DFT results

formula, symmetry, experimental value, method, formation energy [eV/atom]
tetragonal intermetallic SrCuIn3, "I4mm, #107", -, DFT-HSE06, -0.35
rhombohedral F3 K3 O3 Te1, "R3, #146", -, GAM, -1.95
tetragonal ZrAl2 (zirconium dialuminide), "I4_1/amd, #141", "ZrAl2 (P63/mmc): formation enthalpy -169 kJ/mol (give or take 0.023, at 298 K, by solution calorimetry)", DFT-PBEsol, -0.53
trigonal intermetallic In4Bi, "P-3m1, #164", -, DFT-r2SCAN, 0.06